Calculated properties

PET-MAD-S 1.6 (machine-learned potential) gives BaRh3B2 [P6/mmm, #191] a volume of 14 Å³/atom.

optB88-vdW gives Pt3Te2Se4 [Cm] a volume of 23 Å³/atom.

PBEsol gives Ti2TaNbC4 [Pmmm] a volume of 10 Å³/atom.

r2SCAN predicts that ordered ScZr0.75Ti0.25In [C2/m, #12] has a volume of 22 Å³/atom.

LDA gives Sc3CuGa5 [P-62m, #189] a volume of 16 Å³/atom.

PBEsol gives BeZnS2 [P-4m2, #115] (+3% uniaxial strain along [001]) a volume of 17 Å³/atom.

LDA gives dreyerite (bismuth vanadate) a volume of 14 Å³/atom. Experimentally, it has a volume of 14.63 Å³/atom (diffraction).

MACE-MPA-0 (machine-learned potential) predicts that VMnAl [I4mm, #107] has a volume of 13 Å³/atom.